DFT results

According to DFT (LDA), intermetallic Ru₃PtNi₂ (space group P3m1, #156) has a ΔH_f of 0.07 eV per atom.
At the MS0 level, titanium niobium antimonide (TiNbSb) (space group I4mm, #107) shows a ΔH_f of -0.40 eV per atom.
At the DFT-PBEsol level, francium rubidium manganese fluoride (FrRbMnF₅) (space group Pmmm, #47) shows a ΔH_f of -2.67 eV per atom.
According to DFT-r2SCAN, Mg2LaBiO6 (space group R3) (R3 order with 50% unlike pairs) has a ΔH_f of -2.43 eV per atom.
At the DFT-HSE06 level, Cs₂ZnSnTeSe₃ (space group Cm, #8) shows a ΔH_f of -0.89 eV per atom.
According to DFT-r2SCAN, intermetallic ScNi₂ (space group Fd3̄m, #227) has a ΔH_f of -0.50 eV per atom. When ScNi2 (Fd-3m) is measured, the formation enthalpy is -129 kJ/mol (give or take 0.024, by direct synthesis calorimetry).
At the PET-OMAD-S (machine-learned potential) level, intermetallic Sc₂IrCu (space group Fm3̄m, #225) shows a ΔH_f of -0.69 eV per atom.
According to DFT-r2SCAN, intermetallic Co₇Ni₂ (space group P3̄1m, #162) has a ΔH_f of -0.01 eV per atom.
According to GAM, PdCu2Zn2 (space group R-3m) has a ΔH_f of -0.25 eV per atom.
According to PET-OMat-S (machine-learned potential), copper ruthenium silicide (CuRuSi₂) (space group P4/mmm, #123) has a ΔH_f of -0.15 eV per atom.
At the OFR2 level, Zr6CuSn (space group Pm-3) shows a ΔH_f of -0.21 eV per atom.
At the DFT-PBEsol level, CuAgAl2S2Te2 (space group C2) (P1 order with 50% unlike pairs) shows a ΔH_f of -0.49 eV per atom.
According to DFT-r2SCAN, ordered Ba₀.₅Ca₀.₅Cu₂O₃ (space group Pmm2, #25) has a ΔH_f of -1.52 eV per atom.
According to BEEF-vdW, francium indium copper sulfide (FrInCu₂S₂) (space group C2/m, #12) has a ΔH_f of -0.53 eV per atom.
According to AM05, MgPb₃S₃Se (space group R3m, #160) has a ΔH_f of -0.67 eV per atom.
At the DFT-PBEsol level, GaSc2B2P4N (space group Imm2) shows a ΔH_f of -0.59 eV per atom.
According to DFT-PBEsol, scandium manganese aluminum germanide (ScMn₆Al₂Ge₄) (space group P6̄m2, #187) (ferromagnetically ordered) has a ΔH_f of -0.34 eV per atom.
At the DFT-PBEsol level, CoP2O6 (space group P-31m) (remark: not the ground state) shows a ΔH_f of -1.81 eV per atom.
At the DFT (LDA) level, Li₂CdSiS₂Se₂ (space group C2, #5) shows a ΔH_f of -0.99 eV per atom.
According to DFT-PBEsol, intermetallic Sc₂Pd₂Sn (space group P4/mbm, #127) has a ΔH_f of -0.90 eV per atom.
At the SOGGA11 level, zirconium titanium tantalum nitride (Zr₄TiTaN₆) (space group Amm2, #38) (remark: doubtful: it includes the strain energy of another functional's geometry) shows a ΔH_f of -1.64 eV per atom.
At the DFT-r2SCAN level, calcium zinc silicide (CaZn₂Si₂) (space group I4/mmm, #139) shows a ΔH_f of -0.33 eV per atom.
At the OFR2 level, cobalt aluminum silicide (Co₂AlSi) (space group Fm3̄m, #225) (ferromagnetically ordered) shows a ΔH_f of -0.57 eV per atom.
At the AM05 level, intermetallic CoMgIn₃ (space group Pm3̄m, #221) (remark: doubtful: it includes the strain energy of another functional's geometry) shows a ΔH_f of 0.10 eV per atom.